DFT results

At the HSE06@PBE level, magnesite (MgCO3) shows a calculated energy gap of 7.17 eV. According to LAK, ordered ScSb0.75P0.25 [Pm-3m, cubic] has a calculated energy gap of 0.00 eV. According to DFT-LDA, HgZnSeTe [R3m, rhombohedral] has a calculated energy gap of 0.00 eV. In experiments on unstrained GeTe (distorted rock salt, R3m), the band gap is 0.6 eV. At the DFT (PBE) level, alpha-GeTe [R3m, rhombohedral] ((0001) biaxial strain, ε_∥ = -3%, ε_⊥ = 0) shows a calculated energy gap of 0.32 eV. At the DFT (PBE) level, hexagonal-diamond Ge [P63/mmc, hexagonal] (at 6 gigapascals) shows a calculated energy gap of 0.00 eV. At the DFT (PBE) level, CsZnPS4 [I-4, tetragonal] shows a calculated energy gap of 2.62 eV. At the HSE06@PBE level, InGaAlN3 [P3m1] (-2.4% biaxial strain in the (0001) plane) shows a calculated energy gap of 1.89 eV. At the DFT (PBE) level, antifluorite Na2Te shows a calculated energy gap of 2.02 eV. In experiments on FeSe2 (Pnnm), the band gap is 0.9 eV. At the GW (G₀W₀@PBE) level, marcasite-type FeSe2 [Pnnm, orthorhombic] shows a calculated energy gap of 0.64 eV. Measurements on unstrained PbSe (halite, Fm-3m) find a band gap of 0.27 eV. According to HSEsol, rock-salt PbSe [Fm-3m] (-0.8% biaxial strain in the (001) plane) has a calculated energy gap of 0.57 eV. Experimentally, unstrained SrSe (NaCl type, Fm-3m) has a band gap of 3.81 eV (single crystal, 2 K, indirect, X conduction band to Γ valence band). At the DFT (PBEsol) level, rock-salt SrSe [Fm-3m] (-3% biaxial strain in the (001) plane) shows a calculated energy gap of 1.85 eV. In the lab, unstrained ZnTe (F-43m) shows a band gap of 2.28 eV (298 K). At the GW (G₀W₀@PBEsol) level, cubic ZnTe (biaxial ε_∥ = +1%, (001) plane) shows a calculated energy gap of 2.13 eV.